w-AlN by r2SCAN → calculated E_gap 4.94 eV [experimental value: band gap = 6.0 eV (hexagonal)]
monoclinic Ga2SeTe2 in Cc, -0.5% isotropic strain within the (010) plane by HSE06 → calculated lowest direct bandgap 1.991 eV [experimental value: unstrained Ga2SeTe2 (defect zincblende with ordered vacancy planes, F-43m): band gap = 1.22 eV (optical transmission and reflectance)]
LiNbO3-type TaLiO3, +1.5% isotropic strain within the (0001) plane by DD-r²SCANH → calculated lowest direct bandgap 5.893 eV [experimental value: unstrained TaLiO3 (R3c): smallest direct gap = 4.9 eV (298 K)]
tetragonal In2ZnTi in P4/mmm by PBEsol → elastic Debye temperature θD 338.9 K
VW2N3 in R32 by r2SCAN → room-temperature resistivity 17.9 μΩ·cm
CdHg5S2Se4 in P1, -1% biaxial strain in the (001) plane by PBEsol → calculated E_gap 0.00 eV
rock salt BaO, -1.2% isotropic strain within the (001) plane by LDA → atomic volume 20.0 Å³ per atom
ScRbO2 in P63/mmc by r2SCAN → ΔEf -2.66 eV/atom